First-principles data

According to r2SCAN meta-GGA, RhSr<sub>3</sub>O<sub>6</sub> (R-3c) has a volume of 15.2 A^3/atom.
According to r2SCANh, GaCuGeS<sub>4</sub> (P2) has a formation energy per atom of -0.59 eV atom⁻¹.
At the r2SCAN+rVV10 level, SnGe<sub>4</sub>Te<sub>5</sub> (R3m) shows a calculated electronic band gap of 0.47 eV.
At the DFT (PBE) level, Rh<sub>3</sub>Nd<sub>2</sub>Ge<sub>5</sub> (Ibam) shows a volume of 18.7 A^3/atom. Experiment gives Rh3Nd2Ge5 (C2/c) a volume of 18.14 Å³/atom (diffraction).
According to DFT (PBE), Zr<sub>3</sub>N<sub>4</sub> (I-43d) has a ρ of 4.87 g/cm3, an E<sub>compound</sub> − E<sub>competing</sub> phases of 188 meV/atom and a cohesive energy E<sub>c</sub> of 7.02 eV atom⁻¹. Measurements on Zr3N4 (phase not stated) find a density of 5.9 g/cm³.
At the r2SCAN meta-GGA level, Ni<sub>3</sub>Ge (I4/mmm) shows a volume of 11.1 A^3/atom.
At the r2SCAN+rVV10 level, ReTlSe<sub>2</sub> (R3) shows a ρ of 8.24 g/cm3, an E<sub>compound</sub> − E<sub>competing</sub> phases of 132 meV/atom and a cohesive energy E<sub>c</sub> of 4.28 eV atom⁻¹.
According to r2SCAN+rVV10, ZnAlSbTe (R3m) has a magnetic moment of 0.00 μ_B/atom.
According to HSE06 hybrid DFT, KMgH<sub>6</sub>B (Cm) has a magnetic moment of 0.00 μ_B/atom.
According to DFT (PBE), OsNb<sub>2</sub>B<sub>2</sub> (P4/mbm) has a ρ of 10.96 g/cm3, an E<sub>compound</sub> − E<sub>competing</sub> phases of 33 meV/atom, a cohesive energy E<sub>c</sub> of 7.58 eV atom⁻¹ and an electronic DOS g(E<sub>F</sub>) of 0.49 per eV per atom.
According to r2SCAN+rVV10, Sc<sub>3</sub>CNF<sub>2</sub> (P2<sub>1</sub>/m) has a volume of 12.5 A^3/atom.
According to r2SCAN meta-GGA, PbNa<sub>2</sub>SiO<sub>5</sub> (P4/nmm) has a volume of 12.9 A^3/atom.
At the r2SCAN meta-GGA level, OsV<sub>6</sub>Ti (Pm-3) shows a ρ of 8.16 g/cm3, a cohesive energy E<sub>c</sub> of 5.23 eV atom⁻¹ and an electronic DOS g(E<sub>F</sub>) of 1.18 per eV per atom.
According to r2SCAN+U, MnNa<sub>2</sub>OF<sub>4</sub> (P4/m) has a volume of 13.2 A^3/atom.
At the r2SCAN+rVV10 level, GeTe (Cmc2<sub>1</sub>) shows a modulus of rigidity of 14.2 GPa and a modulus of elasticity of 36 GPa. Experimentally, GeTe (R3m) has a shear modulus of 20 GPa (resonant ultrasound spectroscopy at room temperature) and a Young's modulus of 50.9 GPa (resonant ultrasound spectroscopy at room temperature).
At the DFT (PBE) level, d-type CuKF<sub>3</sub> shows a ρ of 3.73 g/cm3, an E<sub>compound</sub> − E<sub>competing</sub> phases of -33 meV/atom and a cohesive energy E<sub>c</sub> of 3.67 eV atom⁻¹.
According to r2SCAN meta-GGA, Ag<sub>3</sub>CsS<sub>2</sub> (P-3m1) has a volume of 31.4 A^3/atom. In experiments on Ag3CsS2 (C2/m), the volume is 24.09 Å³/atom (diffraction).
At the r2SCAN meta-GGA level, BaRe2P2 (I4/mmm) shows a volume of 20.4 A^3/atom.
According to r2SCAN meta-GGA, GdO<sub>2</sub>H (P2<sub>1</sub>2<sub>1</sub>2<sub>1</sub>) has a magnetic moment of 0.00 μ_B/atom.
According to r2SCAN meta-GGA, alpha-MoCl<sub>3</sub> has a ρ of 3.37 g/cm3, an E<sub>compound</sub> − E<sub>competing</sub> phases of -79 meV/atom and a cohesive energy E<sub>c</sub> of 3.59 eV atom⁻¹. When MoCl3 (C2/m) is measured, the density is 3.74 g/cm³ (α).
According to G₀W₀@r2SCAN, Pt<sub>2</sub>PrCs (R-3m) (start: r²SCAN) (remark: 4f levels left out) has a smallest vertical quasi-particle gap at the G₀W₀ level with an r²SCAN reference of 0.68 eV and an energy difference between the lowest direct and fundamental quasiparticle gaps (G₀W₀, r²SCAN starting point) of 0.00 eV.
According to an optimally tuned hybrid with spin-orbit coupling, TlAgS (Pnma) has a calculated electronic band gap of 1.20 eV.
According to r2SCAN+rVV10, TlCl (Cmcm) has a magnetic moment of 0.00 μ_B/atom.
According to r2SCAN meta-GGA, NiSeS (P2<sub>1</sub>3) has a formation energy per atom of -0.36 eV atom⁻¹.